Calculated properties

We ran AM05 on ScMnGe (Pnma) (remark: not the ground state) and found that its magnetic moment per atom is 0.66 μB/atom.
When CsMnVCl₆ (P312) is calculated with v2-sregTM, the magnetic moment per atom is 0.78 μB/atom.
We ran PBEsol+SOC on Nb₃CoFe₂ (P4/mmm) and found that its magnetic moment per atom is 0.59 μB/atom.
We ran r²SCAN on USeAs (P4/nmm) and found that its magnetic moment per atom is 0.88 μB/atom. Measurements on it find a saturation moment per atom of 0.43 μB (4.2 K, spontaneous moment from easy-axis magnetisation).
We ran rMS-RPBEl on Ta₂Co₇ (C2/m) and found that its magnetic moment per atom is 0.88 μB/atom.
When Pt₂PdMn₃ (P3m1) (spins alternating (11-20) planes) is calculated with HSE, the magnetic moment per atom is 0.00 μB/atom.
We ran DFT-LDA on YMnFeSi₂ (F222) and found that its magnetic moment per atom is 0.46 μB/atom.
We ran HSEsol on FePd₇ (I4/mmm) and found that its magnetic moment per atom is 0.77 μB/atom.
We ran GGA-PBEsol on wolframite-type nickel molybdate (-0.8% uniaxial strain along [010]) and found that its magnetic moment per atom is 0.33 μB/atom.
We ran MGGAC on FeCoSi (P3m1) (-1% biaxial strain in the (11-20) plane) and found that its magnetic moment per atom is 1.00 μB/atom.
When BaFeCoO6 (P312) (at 1.5 GPa) is calculated with HSE, the magnetic moment per atom is 0.56 μB/atom.
We ran r²SCAN on TiWMoCo (Imm2) and found that its magnetic moment per atom is 0.36 μB/atom.
When MnCO3 (P2/c) (spins up-up-down) is calculated with SCAN0, the magnetic moment per atom is 0.33 μB/atom.
When Ti2MoIr2CoAl2 (P-4m2) is calculated with r²SCAN (remark: doubtful), the magnetic moment per atom is 0.05 μB/atom.
We ran r²SCAN+D3(BJ) on PtNO₂F₆ (Cmmm) (at 2 GPa) and found that its magnetic moment per atom is 0.10 μB/atom.
When FePt₂Ni (P4/mmm) (+2.25% shear strain between [110] and [001]) is calculated with r²SCAN, the magnetic moment per atom is 1.29 μB/atom.
We ran GGA-PBEsol on CrMoN₂ (Cm) (on the lattice of CrNbN2) and found that its magnetic moment per atom is 0.00 μB/atom.
We ran LDA+U on RbCrS2O8 (P-3) and found that its magnetic moment per atom is 0.25 μB/atom. Measurements on it find a saturation moment per atom of 0.25 μB (powder, 1.8 K, magnetisation against field).
When CrCo4Ga3 (P4/mmm) (at 8 GPa) is calculated with GGA-PBEsol, the magnetic moment per atom is 0.43 μB/atom. As measured, CoCr0.25Ga0.75 (alloy) at ambient pressure has a saturation moment per atom of 0.35 μB (0 K, quenched, bulk magnetic measurements).
We ran vdW-DF2 on Mn₂Fe₃Co₂Pt (C2/m) (+3.6% uniaxial strain along [001]) and found that its magnetic moment per atom is 2.12 μB/atom.
We ran r²SCAN on cubic perovskite TlNiF3 (Pm-3m) (-1% biaxial strain in the (110) plane) and found that its magnetic moment per atom is 0.00 μB/atom. In experiments on unstrained TlNiF3 (6H, P63/mmc), the saturation moment per atom is 0.084 μB (77 K).
When Sc₄TiCd₅ (P4/mmm) (+0.5% biaxial strain in the (110) plane) is calculated with r²SCAN, the magnetic moment per atom is 0.15 μB/atom.
When Ca2IrGaO6 (C2/m) is calculated with GAM, the magnetic moment per atom is 0.20 μB/atom.
When YReCo4 (F-43m) is calculated with BEEF-vdW, the magnetic moment per atom is 1.30 μB/atom.